| crystal | space group | system | lab value | method | remark | result |
|---|---|---|---|---|---|---|
| monoclinic Cu2CdSiTeS3 | Cm | temperature: 300, mass of: S, mass: 79.0 | - | Boltzmann equation in r2SCAN+rVV10, with S's mass set to 79 | - | wave-like tunneling fraction of the lattice thermal conductivity at 300 K from the Boltzmann transport equation in r2SCAN with the mass of one element altered 4.00 %; four-phonon contribution to the total scattering rate of heat-carrying phonons at 300 K with one element's mass modified (BTE, r2SCAN) 13.0 %; mean free path above which phonons carry half of the heat at 300 K (Boltzmann transport equation, r²SCAN, altered mass for one element) 101.9 nm; a-axis lattice thermal conductivity κ_lat at 300 K with mass substitution on one element (r2SCAN, phonon BTE) 3.21 W/(m·K); b-axis lattice thermal conductivity at 300 K (BTE, r2SCAN) with the atomic mass of one element changed 2.92 W/(m·K); κL along c at 300 K (r2SCAN BTE, mass of one atomic species changed) 2.86 W/(m·K) |
| orthorhombic CuGaSeS | I212121 | - | - | r2SCAN with independent particles and HSE06's gap, where absorption reaches 1 per μm | - | E(α = 1 μm⁻¹) 1.83 eV |
| BaHfS3 | Pnma | - | - | r2SCAN+rVV10 | - | highest principal lattice thermal conductivity (LTC) at 300 K from an r2SCAN phonon BTE calculation 1.95 W/(m·K); ΔκL/κL from natural to isotopically pure composition (r2SCAN+vdW, 300 K) 0.78 % |
| orthorhombic RbBaTaS4 | Pnma | - | - | r2SCAN+rVV10 | - | shear modulus G 12 GPa; E 31 GPa |
| orthorhombic HgGa4As4Se | Imm2 | temperature: 600, bands: hse06, carriers: electrons, doping: 19 | - | perturbation theory (r2SCAN) | - | optical dielectric constant (AMSET input) 11.7 |
| anti-CdI2-type Ti2O | P-3m1 | - | - | DFT-r2SCAN | - | net magnetization 0.0 Bohr magnetons per atom |
| GeTe | Pnma | - | GeTe (Fm-3m): volume 27.27 Å³/atom (diffraction) | DFT-r2SCAN | - | mean atomic volume 30 A^3/atom |
| cubic UMn | I213 | - | - | DFT-r2SCAN | - | net magnetization 0.6 Bohr magnetons per atom |
| triclinic Fe7Al12 | P-1 | - | - | DFT-r2SCAN | - | density ρ 4.63 g/cm3; energy above the convex hull of competing phases 23 meV per atom; E_coh 4.22 eV/atom; DOS at the Fermi level 0.38 per eV per atom |
| rhombohedral LaIr3 | R-3m | - | - | optB86b-vdW | - | density ρ 16.09 g/cm3; energy above the convex hull of competing phases 26 meV per atom; DOS at the Fermi level 0.94 per eV per atom |
| tetragonal KCo2N2 | I4/mcm | - | - | DFT (LDA) | - | mean atomic volume 16 A^3/atom |
| rhombohedral Sr3SnN3 | R-3 | - | - | DFT-r2SCAN | - | mean atomic volume 21 A^3/atom |
| monoclinic CaCu2Sn2 | C2/m | - | - | r2SCAN+rVV10 | - | net magnetization 0.0 Bohr magnetons per atom |
| tetragonal Al2GeSe | I-42d | - | - | DFT-HSE06 | - | calculated lowest direct bandgap 1.99 eV |
| 4H-ZnS | - | - | band gap 3.85 eV (4H) | r2SCANh | - | calculated electronic band gap 3.4 eV |
| Hg3CdTe4 | P-43m | temperature: 300 | - | DFT-HSE06 | - | highest principal lattice thermal conductivity at 300 K from the Peierls–Boltzmann equation with the HSE06 hybrid functional 1.10 W/(m·K); Tr(κL)/3 of the isotope-pure crystal at 300 K from the phonon Boltzmann equation with HSE06 1.11 W/(m·K); τ_4ph⁻¹/τ_tot⁻¹ for heat-carrying phonons at T = 300 K (HSE06, Boltzmann equation) 37.0 %; phonon MFP at 50% of cumulative κL at 300 K from the HSE06 Boltzmann transport equation 33.3 nm; κ_lat (a axis, 300 K, HSE06 BTE) 1.10 W/(m·K); lattice thermal conductivity κb at 300 K from HSE06 BTE calculations 1.10 W/(m·K) |
| rhombohedral NaAsTe2 | R-3m | (10-17) surface | - | r2SCAN+rVV10 | - | γ_surf 0.4 J m⁻² |
| chalcopyrite BeSiAs2 | I-42d | - | - | DFT-r2SCAN | - | mean atomic volume 19 A^3/atom |
| orthorhombic ZrGeTe4 | Cmc21 | - | band gap 0.5 eV (photoresponse onset) | DFT-HSE06 | - | calculated electronic band gap 0.7 eV |
| monoclinic Tl4As2S5 | Cm | - | - | DFT-HSE06 | - | calculated electronic band gap 1.5 eV |
| tetragonal Fe4Si | I4/m | - | - | DFT-r2SCAN | - | net magnetization 2.0 Bohr magnetons per atom |
| cubic BaCuSi | P213 | - | - | rev-vdW-DF2 | - | ΔHf -0.4 eV/atom |
| orthorhombic CaYO(BO3) | Pnma | - | - | DFT-HSE06 | - | calculated electronic band gap 6.1 eV |
| monoclinic Ca2FeN2 | C2/m | - | - | DFT-r2SCAN | - | net magnetization 0.0 Bohr magnetons per atom |
| hexagonal BaSi4O9 | P-6c2 | (10-11) surface | - | DFT-r2SCAN | perhaps lowered by a distortion | γ_surf 1.6 J m⁻² |
| tetragonal TiNbCu | P4/nmm | - | - | DFT-r2SCAN | - | width of the spectral range with hyperbolic behavior 0.00 eV; chroma C* 4; CIELAB lightness 81; a* value 4; CIELAB yellow-blue coordinate b* 2; lowest plasma energy ħω_p over all polarisations 3.65 eV |
| tetragonal KSrCu2Te4 | I4mm | - | - | r2SCAN+rVV10, for the best-conducting or the mean polarisation | - | first plasmon energy Ep (best-conducting or mean polarisation) 2.26 eV |
| tetragonal YAlC | P4/nmm | spin polarisation off | - | rev-vdW-DF2 | - | ΔHf -0.4 eV/atom |
| Cd2OS | I-42d | - | - | phonons at Γ and the response to a field (r2SCAN) | - | relative permittivity εr (static, AMSET input) 10.9; ħω_po 44 meV |
| LiAgHgI4 | I-4 | - | - | DFT-r2SCAN | - | high-frequency dielectric constant 4.56 |
| cubic HfTa3C4 | Pm-3m | - | - | DFT-r2SCAN | - | ratio of the two largest principal plasma energies (smaller/larger) 1; flat-surface absorptance averaged over the solar spectrum 36 %; light transmittance τv of a layer of thickness 10 nm under daylight illumination 55 %; negative of the ratio of the real to the imaginary part of the permittivity at 633 nm 0.91; reflectance R at λ = 633 nm 61 %; polarised reflectance contrast ΔR at 633 nm 0 points |
| Cu3Mg(OH)6Cl2 | P-3m1 | - | - | r2SCAN+U | - | density ρ 3.32 g/cm3; energy above the convex hull of competing phases -22 meV per atom |